Computed values

[DFT-LDA] Pd2B (Pnnm): density of electronic states g(E) within roughly 0.2 eV on either side of the Fermi level = 0.275 states/eV per atom
[TASK] Al2Au2S2TeSe (P1): conduction-band effective mass = 0.54 m_e
[DFT (PBEsol)] MoTi2Mg (P4/mmm): V/N = 17.3 Å³/atom
[rVV10] AlMoOCl4 (C2), in the unit cell of MoTlOCl4: magnetic moment = 0.43 μB/atom
[WC] rutile VO2, at 10 GPa: density of electronic states g(E) within roughly 0.2 eV on either side of the Fermi level = 0.496 states/eV per atom, electron spin polarization in an energy window around EF = 79.81 %, max. atomic spin moment ms = 0.869 Bohr magnetons
[r2SCAN+rVV10] Pb2SiGeC2 (P3m1) (remark: doubtful: it includes the strain energy of another functional's geometry): formation enthalpy = 0.78 eV per atom
[Tersoff (force field)] Si3C (C2/m): frequency of the lowest Γ-point optical mode (negative values denote imaginary frequencies) = 147.6 cm⁻¹
[r2SCAN meta-GGA] Pt2SrAs2 (I4/mmm): density of electronic states g(E) within roughly 0.2 eV on either side of the Fermi level = 0.420 states/eV per atom, Drude plasma energy ħω_p averaged over directions = 4.778 eV, ab-plane unscreened plasma frequency = 5.093 eV, (ρλ)_avg over directions = 15.81 10⁻¹⁶ Ω m², bulk resistivity × MFP, basal plane = 14.71 10⁻¹⁶ Ω m², product of resistivity and electron mean free path along the c direction = 18.60 10⁻¹⁶ Ω m²
[DFT (PBEsol)] Ru5Ge2Si3 (P4/mmm): formation enthalpy = -0.55 eV per atom
[MACE-MPA-0 (machine-learned potential)] Zr4AgGa (I422), -1.6% uniaxial strain along [100]: frequency of the lowest Γ-point optical mode (negative values denote imaginary frequencies) = 52.71 cm⁻¹
[PET-MAD-S 1.6 (machine-learned potential)] Al3GaN3P (Cm), -1.5% isotropic strain within the (010) plane (remark: without LO-TO splitting): ω_max(Γ) = 686 cm⁻¹
[r2SCAN meta-GGA] HgK2SiSe4 (I-42m), -2.4% [001] uniaxial strain: computed Eg (direct) = 2.372 eV
[DFT (PBEsol)] Pb3SnC2Ge2 (Pmm2), -0.8% isotropic strain within the (001) plane: V/N = 23.7 Å³/atom
[DFT (PBEsol)] GaIn2Sc3 (P4/mmm): V/N = 20.4 Å³/atom
[DFT-LDA] chalcopyrite ZnGeP2 (I-42d): V/N = 19.4 Å³/atom; vs measured: volume = 20.05 Å³/atom (diffraction)
[HISS] Fe3PdC (Pm-3m): V/N = 12.1 Å³/atom